Computed values

PBE+D3(BJ) gives a free-standing 2D crystal of MoSSe (P3m1) (4 layers) (remark: doubtful) an E_vac − E_VBM of 5.85 eV.
r2SCAN meta-GGA predicts that FePtPd2Ni4 (P4mm) has a near-Fermi-level density of states (DOS, window half-width ≈ 0.4 eV) of 0.912 states/eV per atom, a spin polarization near EF of -62.72 % and a highest spin moment of any atom of 3.264 μB.
DFT (PBEsol) predicts that the (10-10) face of Zr2TiN3 (P-3m1) (8.2 Å film) has a surface energy σ of 2.93 J/m².
MACE-MPA-0 (machine-learned potential) gives rock-salt cadmium selenide an incompressibility of 57 GPa. Measurements on it find a bulk modulus of 74 GPa (6-coordinate, high-pressure phase).
r2SCAN meta-GGA predicts that the (110) face of Rb2ClI (P4/mmm) (14.6 Å film) has a CBM depth below vacuum of 1.17 eV.
SevenNet-l3i5 (machine-learned potential) gives high quartz (silica) a volume per atom of 14.0 A^3/atom. Experiment gives it a volume of 13.23 Å³/atom (diffraction).
DFT (PBEsol) predicts that Si-site P (P_Si) in 3C-silicon carbide (F-43m) (1 in 27) (remark: doubtful: it includes the strain energy of another functional's geometry) has an energy of substitution of 1.16 eV.
DFT-LDA gives the (10-10) face of Ta2NbC3 (P-3m1) (5.4 Å film) a WF of 4.32 eV.
PBE+D3(BJ) gives a free-standing 2D crystal of CuTe2Cl (P21/c) (2 layers) a mean nearest-neighbour (NN) spacing of 2.433 angstrom, a thickness t measured between outermost atomic centres of 8.188 angstrom and an average layer spacing d_avg of 5.299 angstrom.
r2SCAN+D4+SOC predicts that the (100) face of AlGa2N3 (Imm2) (7.9 Å film) (remark: doubtful: it includes the strain energy of another functional's geometry) has a surface energy σ of 2.42 J/m².
DFT (PBEsol) predicts that the (0001) face of Rh3Si2 (P-3m1) (15.1 Å film) has a mean nearest-neighbour (NN) spacing of 2.397 angstrom, a distance between the top and bottom atomic planes of the slab of 13.18 angstrom and a separation of the closest pair of atoms of 2.349 angstrom.
DFT-LDA predicts that the (110) face of Li3Cd (Fm-3m) (9.3 Å film) has a WF of 2.95 eV.
PBE+D3 predicts that the (001) surface of rock-salt AgCl (Fm-3m) (11.2 Å film) has an E_vac − E_VBM of 5.61 eV. Experiment gives AgCl (Fm-3m) an ionisation energy of 6 eV (photoemission threshold).
DFT-LDA predicts that a sheet of BiSbTe3 (R3m) (1 layer) has a computed minimum direct band gap of 0.999 eV.
DFT (PBE) predicts that Cs-site Tl (Tl_Cs) in CsTaTe3 (P63/mmc) (1 in 6) (remark: doubtful: the cells may differ in a second way, such as a distortion that only some of them made, so their differences needn't come from the stated change) has a near-Fermi-level density of states (DOS, window half-width ≈ 0.4 eV) of 0.394 states/eV per atom.
DFT (PBEsol) predicts that the (110) face of WGeSi (I4mm) (6.9 Å film) has a mean nearest-neighbour (NN) spacing of 2.541 angstrom, a distance between the top and bottom atomic planes of the slab of 5.014 angstrom and a separation of the closest pair of atoms of 2.485 angstrom.